Computed values

formula & symmetry & method & atomic volume [Å3/atom] & measured \\
\hline
thortveitite-type In2Ge2O7 & C2/m & DFT-r2SCAN & 13.0 & volume = 12.54 Å³/atom (diffraction) \\
RbIn2IBr2 & I4/mmm, #139 & DFT-PBEsol & 39.0 & - \\